Calculated properties

When ZnMn2O4 in I41/amd is calculated with vdW-DF2 (remark: without LO-TO splitting), the highest Γ-point phonon frequency is 615 cm^-1. In experiments on ZnMn2O4 (I41/amd), the highest zone-centre phonon is 679 cm⁻¹ (tetragonal spinel, ceramic, 300 K, micro-Raman scattering). We ran r2SCAN on 1T-tin diselenide and found that its lattice parameter a is 3.841 Å and its lattice parameter c is 6.527 Å. Experimentally, SnSe2 (P-3m1) has a = 3.799 Å (CdI2 type (C6)).